Li1 Mo1 O4 Si1 (Pnma, #62) / r2SCAN+U / shear modulus 70 GPa / Young's modulus of elasticity 176 GPa
AlTi3O6 (P21/c) / r²SCAN / shear modulus 103 GPa / Young's modulus of elasticity 270 GPa
Co5 Li1 Mn6 N24 Si12 (P1, #1) / r²SCAN / shear modulus 94 GPa / Young's modulus of elasticity 244 GPa
Cr2GeC MAX phase (P63/mmc, #194) / PBEsol / shear modulus 92 GPa / Young's modulus of elasticity 241 GPa; vs lab value: shear modulus 80 GPa (ultrasound), Young's modulus 200 GPa (polycrystal)
calcium vanadium oxide (CaVO2) (R-3m, #166) / r2SCAN+U / shear modulus 98 GPa / Young's modulus of elasticity 240 GPa
Mg7VO8 (Pmmm) / r2SCAN+U / shear modulus 131 GPa / Young's modulus of elasticity 313 GPa
vanadium molybdenum germanide (V8MoGe) (P2/m, #10) / r²SCAN / shear modulus 43 GPa / Young's modulus of elasticity 121 GPa
copper magnesium oxide (CuMgO2) (Pmma, #51) / r2SCAN+U / shear modulus 93 GPa / Young's modulus of elasticity 234 GPa
chromium indium carbide (Cr2InC) (P63/mmc, #194) / r²SCAN / shear modulus 84 GPa / Young's modulus of elasticity 205 GPa
Co2CrGe (P63/mmc) / r²SCAN / shear modulus 82 GPa / Young's modulus of elasticity 208 GPa
antiperovskite Mn3ZnN (Pm-3m) / r²SCAN / shear modulus 79 GPa / Young's modulus of elasticity 197 GPa
vanadium manganese oxide (V3MnO) (P4/mmm, #123) / r²SCAN / shear modulus 74 GPa / Young's modulus of elasticity 185 GPa